Simulation summary

We ran r2SCAN+D3(BJ) on a N dopant on an O site (4-fold site) in A-La2O3 (1 in 18) and found that its cell spin magnetic moment is 1 μB and its maximum local spin moment is 0.655 μB.
We ran PET-OMat-S+D3(BJ) (machine-learned potential) on rhombohedral SbI3 (R-3, #148) and found that its atomic volume is 40.4 Å³/atom. In experiments on it, the volume is 42.20 Å³/atom (diffraction).
We ran HSE06@PBE on a (0 0 1)-oriented surface of alpha-cristobalite SiO2 (8.8 Å film) and found that its calculated minimum direct band gap is 5.569 eV. In experiments on bulk SiO2 (P42/mnm), the optical gap is 8.75 eV (single crystal, 290 K, optical absorption threshold).
When a (10-10)-oriented surface of hexagonal C1 Mo1 (P63/mmc, #194) (7.5 Å film) is calculated with GGA-PBEsol, the surface energy γ is 2.52 J/m^2.
When a B dopant on a Si site (site 1 of 2) in tetragonal Ge5 Si3 Sn2 (I-4m2, #119) (1 in 9) is calculated with GGA-PBE (remark: doubtful: it includes the strain energy of another functional's geometry), the substitution energy E_sub is 1.08 eV.
We ran GGA-PBEsol on a (11-20)-oriented surface of trigonal Na1 O1 S1 Y1 (P3m1, #156) (8.5 Å film) and found that its electron affinity (EA) is 2.03 eV.
We ran GGA-PBE on the (100) surface of α-CdSO4 (Pmn21) (6.6 Å film) and found that its electron affinity (EA) is 4.78 eV.
When monoclinic Br6 Ir1 Ti1 (C2/c, #15) is calculated with HSE, the net magnetic moment μ is 0.12 Bohr magnetons per atom.